Benchmark for BaTiOF4 (Pbcm)

### Volume
| source | value | notes |
|---|---|---|
| measured | 14.02 Å³/atom | diffraction |
| DFT (r2SCAN) | 13.99 Å³/atom | calculated |
| hybrid DFT (HSE06) | 14.31 Å³/atom | calculated |